* SbAs (space group R3m): DFT (r2SCAN) enthalpy of formation 0.0 eV atom⁻¹
* Na2ZnGe2Se6 (space group I4/mcm): PBE+D3 enthalpy of formation -0.6 eV atom⁻¹
* WCl<sub>6</sub> (space group #148): DFT (r2SCAN) enthalpy of formation -1.0 eV atom⁻¹; vs expt.: formation enthalpy = -602.5 kJ/mol (298 K)
* La<sub>3</sub>CuGeSe<sub>7</sub> (space group #173): vdW-DF2 enthalpy of formation -1.5 eV atom⁻¹
* tetragonal PbTiO3 (space group P4mm): DFT (r2SCAN) enthalpy of formation -2.5 eV atom⁻¹; vs expt.: formation enthalpy = -1145.2 kJ/mol (tetragonal, 298 K)
* Mn3O4 (space group I41/amd): optB86b-vdW enthalpy of formation -1.8 eV atom⁻¹; vs expt.: formation enthalpy = -1387 kJ/mol (298 K)
* CaMg2Bi2 (space group P-3m1): revPBE+D3 enthalpy of formation -0.6 eV atom⁻¹
* L10 FePt (space group #123): revPBE enthalpy of formation -0.3 eV atom⁻¹; vs expt.: formation enthalpy = -45.9 kJ/mol (give or take 0.02)